Computed values

crystal, symmetry, system, method, remark, top zone-centre optical mode [cm^-1], lab value
RhPt, R-3m, (0001)-plane biaxial strain: -0.8%, PBEsol, without LO-TO splitting, 233, -
VTaN₂, P-3m1, -, LDA, without LO-TO splitting, 611, -
ReSeTe, -, two-dimensional crystal, PET-OMAD-S (machine-learned potential), without LO-TO splitting, 234, -
K₂TaNbO₆, Pm, (001)-plane biaxial strain: -2.25%, PBEsol, without LO-TO splitting, 839, -
wurtzite gallium arsenide, P6₃mc, -, rSCAN, without LO-TO splitting, 272, "GaAs (P63mc): highest zone-centre phonon = 267 cm⁻¹ (nanostructure, Raman scattering at room temperature)"
CsCl-type LiMg, -, P = 3 GPa, revPBE, without LO-TO splitting, 351, -
anatase (titanium dioxide), -, (001)-plane biaxial strain: +1%, r²SCAN, without LO-TO splitting, 608, "unstrained TiO2 (anatase, I41/amd): highest zone-centre phonon = 639 cm⁻¹ (powder, Raman)"
Cd3Zn3SSe5, P3m1, -, PET-OMAD-S (machine-learned potential), without LO-TO splitting, 310, -